Q: What does r2SCAN meta-GGA give for Li10AuN3 [No. 187]?
A: The field gradient Vzz (N) is -1.41 ×10²¹ V/m², the field gradient's asymmetry (N) is 0.39, the quadrupole coupling size (N) is 0.695 MHz and the highest NQR line (N) is 0.590 MHz.

Q: What does r2SCAN meta-GGA give for Ba5Pd2Ag [No. 140]?
A: The width of hyperbolic range is 0.00 eV and the mean interband ε2 from 800 to 2500 nm is 30.

Q: What does r2SCAN meta-GGA give for Pd6Pt5Cu [No. 65]?
A: The permittivity at 633 nm (ε1) is -21 and the permittivity at 633 nm (ε2) is 20.

Task: estimate the r2SCAN meta-GGA result for La2Sc2CSb2 [I4/mmm].
Answer: log moment slope with log volume 2.76 and hydrostatic bulk modulus 73.9 GPa

In the lab, V2Te2O9 (Fdd2) shows an optical gap of 2.0 eV (roughly, from the cutoff near 620 nm, at an unstated temperature, by optical transmission, on a single crystal).
Task: estimate the r2SCAN meta-GGA result for V2Te2O9 [No. 43].
Answer: r2SCAN gap without the coupling 2.53 eV

Task: estimate the r2SCAN+U result for K3Cr(OH)6 [No. 167].
Answer: hole mass (in the ab plane) 35 m_e and hole mass (along c) 48 m_e

Q: What does r2SCAN+rVV10 give for Y4Sb2PSe [No. 10]?
A: The mean Bader charge (Y) is 1.76 e, the mean Bader charge (Sb) is -1.76 e, the mean Bader charge (P) is -1.99 e and the mean Bader charge (Se) is -1.53 e.

Task: estimate the r2SCAN meta-GGA result for ScMgNiIr [No. 216].
Answer: states at the Fermi level 0.30 per eV per atom

Task: estimate the r2SCAN + SOC result for Rb2SiTe2Se [No. 12].
Answer: valence spin splitting 0.00 meV, valence spin splitting coefficient α 0.00 eV Å, conduction spin splitting 0.00 meV and conduction spin splitting coefficient α 0.00 eV Å

Q: What does r2SCAN meta-GGA give for Cu2IrIn [P4/mmm]?
A: The width of hyperbolic range is 0.00 eV and the mean interband ε2 from 800 to 2500 nm is 29.

Q: What does r2SCAN meta-GGA give for BaSrMgGa [No. 216]?
A: The elastic constant (C11) is 32.8 GPa, the elastic constant (C12) is 17.9 GPa and the elastic constant (C44) is 21.7 GPa.

Q: What does r2SCAN meta-GGA give for Sr2ScSnO6 [Fm-3m]?
A: The volume is 13.6 Å³/atom.

Task: estimate the r2SCAN meta-GGA result for ZrCr5P3 [No. 11].
Answer: net moment 0.00 μB/atom

Q: What does r2SCAN meta-GGA give for Ba4CuRe2O12 [No. 12]?
A: The nearest neighbours (Re–O) is 1.81 Å, the nearest neighbours (Cu–O) is 2.01 Å and the nearest neighbours (Ba–O) is 2.70 Å.

Task: estimate the r2SCAN meta-GGA result for Ag7Al2 [No. 164].
Answer: volume 16.8 Å³/atom

Q: What does r2SCAN meta-GGA give for Y3MgAg3In2 [No. 38]?
A: The states at the Fermi level is 0.63 per eV per atom.

Task: estimate the r2SCAN meta-GGA result for Cu3Au12Zn [No. 123].
Answer: nearest neighbours (Cu–Au) 2.82 Å, nearest neighbours (Au–Au) 2.83 Å and nearest neighbours (Au–Zn) 2.85 Å

Q: What does HSE06 hybrid DFT give for CaGe(BO3)2 [C2/c]?
A: The calculated band gap is 6.49 eV.

Task: estimate the r2SCAN meta-GGA result for ScAm2TaO6 [P21/c].
Answer: field gradient Vzz (Sc) 0.51 ×10²¹ V/m², field gradient's asymmetry (Sc) 0.23, quadrupole coupling size (Sc) 2.71 MHz, highest NQR line (Sc) 0.578 MHz, field gradient Vzz (Ta) -4.24 ×10²¹ V/m² and field gradient's asymmetry (Ta) 0.65

Q: What does r2SCAN meta-GGA give for Rb6(PF6)F6 [No. 148]?
A: The net moment is 0.05 μB/atom.

Task: estimate the r2SCAN meta-GGA result for LaSc2Fe9 [R-3m].
Answer: calculated band gap 0.00 eV

Task: estimate the r2SCAN+rVV10 result for NaTa2Te4 [No. 12].
Answer: wavelength (dip in reflectance) 720 nm and reflectance (dip in reflectance) 30 %

Q: What does r2SCAN+rVV10 give for C4H14F5InN2 [No. 72]?
A: The bulk modulus is 33 GPa.

Task: estimate the r2SCAN+rVV10 result for TlCaHgBr5 [No. 15].
Answer: electrons per atom (filled shells, Tl 6s) 2.0, band centre from the valence band top (filled shells, Tl 6s) -3.11 eV, electrons per atom (filled shells, Tl 6p) 0.8, electrons per atom (filled shells, Hg 5d) 10, band centre from the valence band top (filled shells, Hg 5d) -5.57 eV and electrons per atom (filled shells, Br 4p) 5.6

Q: What does r2SCAN meta-GGA give for Na3PtIn3O8 [No. 166]?
A: The energy above hull is 1 meV/atom, the cohesive energy is 4.25 eV/atom, the density is 6.30 g/cm³ and the formation energy with spin-orbit coupling is -1.668 eV/atom.

Q: What does r2SCAN meta-GGA give for Ti6FeSb2 [P-62m]?
A: The energy of formation is -0.39 eV/atom.

Task: estimate the r2SCAN meta-GGA result for BaGeO3 [No. 19].
Answer: field gradient Vzz (Ba) 9.04 ×10²¹ V/m², field gradient's asymmetry (Ba) 0.89, quadrupole coupling size (Ba) 51.6 MHz, highest NQR line (Ba) 29.0 MHz, field gradient Vzz (Ge) -11.9 ×10²¹ V/m² and field gradient's asymmetry (Ge) 0.83

Task: estimate the r2SCAN shifted to the HSE06 gap result for LaGdO2Te [No. 107].
Answer: calculated onset above band gap 0.23 eV, onset of direct absorption at 10 per μm 3.00 eV, direct absorption at 589 nm 0.00 per μm and efficiency of an ideal solar cell 0.5 μm thick by direct absorption 9.2 %

Task: estimate the r2SCAN meta-GGA result for ZnAlCr4S8 [No. 216].
Answer: absorption of a small sphere in water (400 to 700 nm) 6.8 μm²/μm³ and absorption of a small sphere in water (700 to 1350 nm) 2.7 μm²/μm³

Q: What does r2SCAN+rVV10 give for In6SnBi2 [No. 38]?
A: The interband ε2 (3 eV) is 13 and the interband ε2 (5 eV) is 2.5.

Q: What does r2SCAN meta-GGA give for V3Mo2Au [No. 123]?
A: The net moment is 0.00 μB/atom.

Q: What does r2SCAN+rVV10 give for GaSnS3 [No. 4]?
A: The states at the Fermi level is 0.20 per eV per atom.